Crystal, experimental value, Theory, n_max − n_min, Refractive index
monoclinic digallium triselenide, Ga2Se3 (F-43m): refractive index = 2.7 (Wemple-DiDomenico fit to the index from reflectance below the gap), "r²SCANh, of the electrons alone, at long wavelengths", 0.064, 2.561